PBE run on Pb3Sn2S5(010) surface (space group C2/m, no. 12), 4.2 Å thick layer finished: conduction band minimum below the vacuum level = 3.21 eV
PBE run on 1T-HfSe2 (space group P-3m1, no. 164), free-standing 2D crystal, 2L finished: conduction band minimum below the vacuum level = 5.03 eV
HSE06 run on Ga2AlAs3(11-20) surface (space group P3m1, no. 156), 10.2 Å thick layer finished: conduction band minimum below the vacuum level = 4.06 eV
PBE run on sphalerite (ZnS), (110)-oriented surface, 7.7 Å thick layer finished: conduction band minimum below the vacuum level = 3.69 eV; vs experiment: electron affinity = 3.8 eV ((110) face, photoemission ionisation energy minus band gap)